When La6N4SO (space group No. 12) is calculated with r2SCAN (remark: without LO-TO splitting), the highest Γ-point phonon frequency is 397 cm^-1.

When A15 V3Sn (-1.5% uniaxial deformation along [110]) is calculated with r2SCAN (remark: without LO-TO splitting), the highest Γ-point phonon frequency is 269 cm^-1.

When CuGeSb (space group No. 198) is calculated with HISS (remark: without LO-TO splitting), the highest Γ-point phonon frequency is 207 cm^-1.

When chalcopyrite MgSiAs2 (space group I-42d) (at 1 GPa) is calculated with r2SCAN (remark: without LO-TO splitting), the highest Γ-point phonon frequency is 399 cm^-1.

We ran PBEsol on Cu3Au2Sn (space group No. 12) (-2% isotropic strain within the (010) plane) (remark: without LO-TO splitting) and found that its highest Γ-point phonon frequency is 193 cm^-1.

We ran PET-OMAD-S (machine-learned potential) on IrPt (space group R-3m) (remark: without LO-TO splitting) and found that its highest Γ-point phonon frequency is 196 cm^-1.

When Sr2Sc3InO8 (space group Cm) is calculated with HSE06 (remark: without LO-TO splitting), the highest Γ-point phonon frequency is 664 cm^-1.

When InGaO3 II ([0001]–[11-20] shear strain: +2.25%) is calculated with r2SCAN+D4 (remark: without LO-TO splitting), the highest Γ-point phonon frequency is 682 cm^-1.

We ran LDA on ordered Sc3Si0.5Ge0.5C (space group No. 225) (remark: without LO-TO splitting) and found that its highest Γ-point phonon frequency is 592 cm^-1.

When ordered Hg0.5Mg0.5Se (space group No. 156) is calculated with PET-OMAD-S (machine-learned potential) (remark: without LO-TO splitting), the highest Γ-point phonon frequency is 283 cm^-1.

In the lab, unstrained Mg2GeO4 (Fd-3m) shows a highest zone-centre phonon of 777 cm⁻¹ (powder, Raman). When magnesium orthogermanate (space group No. 74) (+2% uniaxial deformation along [001]) is calculated with HISS (remark: without LO-TO splitting), the highest Γ-point phonon frequency is 843 cm^-1.

When PbCd3TeSSe2 (space group Cm) (on the lattice of PbZn3TeSSe2) is calculated with r2SCAN (remark: without LO-TO splitting), the highest Γ-point phonon frequency is 305 cm^-1.

We ran MACE-MPA-0 (machine-learned potential) on BaCu4As2 (space group Cmmm) (remark: without LO-TO splitting) and found that its highest Γ-point phonon frequency is 212 cm^-1.

When SrB2ZrS3O3 (space group No. 1) is calculated with MACE-MPA-0 (machine-learned potential) (remark: without LO-TO splitting), the highest Γ-point phonon frequency is 1177 cm^-1.

We ran HSEsol on IrRh2Pt (space group I-4m2) (remark: without LO-TO splitting) and found that its highest Γ-point phonon frequency is 237 cm^-1.

We ran r2SCAN on Co4Ti3Fe (space group No. 229) (remark: without LO-TO splitting) and found that its highest Γ-point phonon frequency is 315 cm^-1.

When Ti3NbAl2C2 (space group No. 156) is calculated with PET-OMat-S (machine-learned potential) (remark: without LO-TO splitting), the highest Γ-point phonon frequency is 654 cm^-1.

When BeTe (F-43m) is measured, the highest zone-centre phonon is 461 cm⁻¹ (film, Raman scattering). We ran PBEsol on wurtzite beryllium telluride (space group No. 186) (-0.75% isotropic strain within the (11-20) plane) (remark: without LO-TO splitting) and found that its highest Γ-point phonon frequency is 521 cm^-1.

When Sn2SSeTe2 (space group P3m1) is calculated with rVV10 (remark: doubtful: it relaxed to a cell whose proportions differ from the given one's by over 8%; without LO-TO splitting), the highest Γ-point phonon frequency is 229 cm^-1.

We ran PBEsol on BaYAgTe3 (space group No. 63) (remark: without LO-TO splitting) and found that its highest Γ-point phonon frequency is 164 cm^-1.

We ran PBEsol on TaTi2MoP4 (space group No. 25) (remark: without LO-TO splitting) and found that its highest Γ-point phonon frequency is 411 cm^-1.

We ran HSE06 on Au2AgZn (space group No. 123) (under 3 GPa pressure) (remark: without LO-TO splitting) and found that its highest Γ-point phonon frequency is 175 cm^-1.

When Cd3ZnSeTe3 (space group R3m) is calculated with r2SCAN (remark: without LO-TO splitting), the highest Γ-point phonon frequency is 212 cm^-1.

When ordered Cd0.25Zn0.75Se0.75Te0.25 (space group No. 8) (-3% uniaxial deformation along [001]) is calculated with MACE-MPA-0 (machine-learned potential) (remark: without LO-TO splitting), the highest Γ-point phonon frequency is 188 cm^-1.

Measurements on C (diamond, Fd-3m) at ambient pressure find a highest zone-centre phonon of 1332 cm⁻¹ (single crystal, T2g, Raman). We ran rev-vdW-DF2 on rhombohedral graphite (carbon) (space group No. 166) (under 3 GPa pressure) (remark: doubtful: the k-mesh, or the interpolation on it, may be too coarse; without LO-TO splitting) and found that its highest Γ-point phonon frequency is 1567 cm^-1.

When Y3As2Bi (space group No. 164) is calculated with PET-OMat-S (machine-learned potential) (remark: without LO-TO splitting), the highest Γ-point phonon frequency is 186 cm^-1.

We ran rVV10 on ordered Ge0.75Si0.25 (space group No. 51) (+3% (010) biaxial strain, out-of-plane dimension fixed) (remark: without LO-TO splitting) and found that its highest Γ-point phonon frequency is 353 cm^-1.

We ran HSE06 on PbMg3SeTe3 (space group No. 156) (fixed HgMg3SeTe3 cell) (remark: without LO-TO splitting) and found that its highest Γ-point phonon frequency is 316 cm^-1.

When AgSc2AsSe2 (space group No. 119) (+2% uniaxial deformation along [100]) is calculated with PBEsol (remark: without LO-TO splitting), the highest Γ-point phonon frequency is 271 cm^-1.

Experimentally, FeGe (cubic B20, P213) has a highest zone-centre phonon of 290 cm⁻¹ (single crystal, far-infrared reflectivity). We ran HSEsol on hexagonal iron monogermanide (space group No. 191) (remark: without LO-TO splitting) and found that its highest Γ-point phonon frequency is 318 cm^-1.

When MgWF6 (space group No. 225) is calculated with PBEsol (remark: without LO-TO splitting), the highest Γ-point phonon frequency is 685 cm^-1.

When Ta3Cu (space group No. 123) is calculated with HSE06 (remark: without LO-TO splitting), the highest Γ-point phonon frequency is 177 cm^-1.